{"compound": "Fr2ThI6 (francium thorium iodide)", "space_group": "P-3m1", "method": "HSE", "V/N [Å³ per atom]": 51.7}
{"compound": "(110)-oriented intermetallic TiRhCu surface", "space_group": "I4mm", "system": "11.1 Å film", "method": "AM05", "N(E) within ~0.2 eV of E_F [states/eV per atom]": 0.775}
{"compound": "Ti2NbAl9", "space_group": "I4/mmm", "system": "V substituting for Ti, 1 in 8", "method": "GGA-PBEsol", "remark": "doubtful: it relaxed to a cell whose proportions differ from the given one's by over 8%", "substitution energy E_sub [eV]": 0.57}
{"compound": "(10-10)-oriented intermetallic ZrNiAuAl surface", "space_group": "P-3m1", "system": "14.7 Å film", "method": "SOGGA", "remark": "doubtful: it includes the strain energy of another functional's geometry", "surface energy γ [J m-2]": 2.35}
{"compound": "Co6Pd", "space_group": "P-3m1", "method": "HSE", "N(E) within ~0.4 eV of E_F [states/eV per atom]": 0.213, "spin polarization near the Fermi level [%]": 2.89, "maximum atom-resolved spin moment [μB]": 2.321}
{"compound": "(110)-oriented ordered RbCl0.8I0.2 surface", "space_group": "I4/mmm", "system": "10.1 Å film", "method": "r2SCAN+rVV10", "conduction band minimum below the vacuum level [eV]": 1.08}
{"compound": "intermetallic Ta3Cr8Ga", "space_group": "P3m1", "system": "molybdenum substitutional on chromium (site 2 of 4), 1 in 24", "method": "optB88-vdW", "remark": "doubtful: it includes the strain energy of another functional's geometry", "substitution energy E_sub [eV]": 0.36}
{"compound": "intermetallic PdNiAgIn2", "space_group": "P3m1", "system": "zinc substitutional on palladium (next to 6 Ag, 2 In and 3 Ni), 1 in 6", "method": "r²SCAN", "a-axis length [Å]": 4.415, "c [Å]": 10.84, "average nearest-neighbor distance at the 11-coordinate dopant site [Å]": 2.781, "relative change in mean atomic volume [%]": -0.305}
{"compound": "CuSn4", "space_group": "P4/nbm", "method": "DFT-LDA", "bulk modulus [GPa]": 47}
{"compound": "SrRuCoO6 (strontium ruthenium cobalt oxide)", "space_group": "P312", "system": "neutral oxygen vacancy, 27-atom cell", "method": "r²SCAN", "calculated energy separation between the highest filled and lowest empty states [eV]": 0.097}
{"compound": "ordered Ba0.5Sr0.5Tl2O2", "space_group": "P2/m", "method": "r2SCAN+D3(BJ)", "m_h* (harmonic average over directions) [m_e]": 0.617, "Voigt–Reuss–Hill shear modulus [GPa]": 17.46, "E_VRH [GPa]": 45.48, "formation energy referenced to the R-3m phases of SrTl2O2 and BaTl2O2 [meV per atom]": 6.386, "Hill-averaged Poisson ratio": 0.302}
{"compound": "intermetallic Fe2NiW", "space_group": "P4/mmm", "method": "WC", "magnetic moment [μB per atom]": 0.39}
{"compound": "BaZrO3 (barium zirconium oxide)", "space_group": "I4/mcm", "system": "magnesium substitutional on zirconium, 1 in 8", "method": "GGA-PBEsol", "remark": "doubtful: the moment doesn't fit the electron count, so bands are partly filled on this k-mesh", "calculated largest energy gap near the Fermi level [eV]": 3.328, "calculated energy separation between the highest filled and lowest empty states [eV]": 0.000, "experimental value": "undoped BaZrO3 (Pm-3m): band gap 5.02 eV (powder, diffuse reflectance)"}
{"compound": "KMgAuSe2 (potassium magnesium gold selenide)", "space_group": "P2/c", "system": "neutral magnesium self-interstitial, 30-atom cell, from the pure elements", "method": "HSE", "remark": "doubtful: it includes the strain energy of another functional's geometry", "defect formation enthalpy ΔH_f [eV]": 0.57}
{"compound": "Pd5Au", "space_group": "C2/m", "system": "(010) surface, 8.3 Å film", "method": "GGA-PBEsol", "surface energy γ [J m-2]": 1.95}
{"compound": "intermetallic MnAu2Zn", "system": "(110)-oriented film, about 9 Å thick, with Pd for the outermost Au", "method": "r²SCAN", "N(E) within ~0.2 eV of E_F [states/eV per atom]": 0.435, "spin polarization near the Fermi level [%]": -16.41, "maximum atom-resolved spin moment [μB]": 4.483}
{"compound": "(001)-oriented intermetallic NiAu2Sn4 surface", "space_group": "C2/m", "system": "5.8 Å film", "method": "HSE", "remark": "doubtful", "N(E) within ~0.2 eV of E_F [states/eV per atom]": 0.373}
{"compound": "Ba2LaRuO6 (barium lanthanum ruthenium oxide)", "space_group": "P-1", "method": "r2SCAN+rVV10", "remark": "not the ground state", "maximum atom-resolved spin moment [μB]": 1.818, "experimental value": "ordered moment 1.96 μB (powder, for Ru, neutron diffraction)"}
{"compound": "SrRh5P2 (strontium rhodium phosphide)", "space_group": "Immm", "method": "r²SCAN", "bulk modulus [GPa]": 165}
{"compound": "SnTiO3 (tin titanium oxide)", "system": "neutral tin antisite on the titanium site in a sheet, 30-atom cell", "method": "HSE", "conduction band minimum below the vacuum level [eV]": 2.79}
{"compound": "(100)-oriented ordered GaAs0.5Sb0.5 surface", "space_group": "Pmn2_1", "system": "10.4 Å film", "method": "GGA-PBEsol", "ionization potential [eV]": 4.73}
{"compound": "Mn3Co3Si2 (manganese cobalt silicide)", "space_group": "R3m", "system": "(11-20) facet, 3.9 Å film", "method": "HSE03", "calculated band gap E_g [eV]": 0.00}
{"compound": "ScSe2 (scandium selenide)", "space_group": "P-1", "system": "isolated sheet, 1 layer", "method": "r2SCAN+D3(BJ)", "energy of cleavage [J m-2]": 0.41}
{"compound": "HfTiNbN3", "space_group": "P3m1", "system": "(11-20) surface, 9.3 Å film", "method": "MS0", "WF [eV]": 3.04}
{"compound": "intermetallic Mg2AuAg", "space_group": "Fm-3m", "method": "r²SCAN", "N(E) within ~0.2 eV of E_F [states/eV per atom]": 0.259, "mean Fermi velocity ⟨v_F⟩ [10⁵ m/s]": 13.16}
{"compound": "(110)-oriented intermetallic Mg4ZrAg5 surface", "space_group": "P4/mmm", "system": "8.9 Å film", "method": "r²SCAN", "remark": "doubtful", "N(E) within ~0.2 eV of E_F [states/eV per atom]": 0.572}
{"compound": "Ge11Si", "space_group": "R3", "system": "neutral Si vacancy, 48-atom cell, Si-rich", "method": "GGA-PBEsol", "remark": "doubtful", "defect formation enthalpy ΔH_f [eV]": 2.05}
{"compound": "Li2Ta3N5 (lithium tantalum nitride)", "space_group": "C2/m", "system": "(001) facet, 9.6 Å film", "method": "HSE", "calculated band gap E_g [eV]": 0.00}
{"compound": "(110)-oriented intermetallic MnFe2CoNi2 surface", "space_group": "P4/mmm", "system": "6.9 Å film", "method": "SOGGA", "magnetic moment [μB per atom]": 1.97}
{"compound": "AgSn2Sb (silver tin antimonide)", "space_group": "R-3m", "system": "(11-20) facet, 4.2 Å film", "method": "HSE", "calculated band gap E_g [eV]": 0.00}
{"compound": "La3Ga4Cl (lanthanum gallium chloride)", "space_group": "I4/mcm", "system": "fluorine substitutional on chlorine, 1 in 4", "method": "r²SCAN", "N(E) within ~0.4 eV of E_F [states/eV per atom]": 0.347}
{"compound": "NiVO4 (nickel vanadium oxide)", "space_group": "C2/m", "system": "(001) facet, 18.0 Å film", "method": "HSE", "magnetic moment [μB per atom]": 0.17}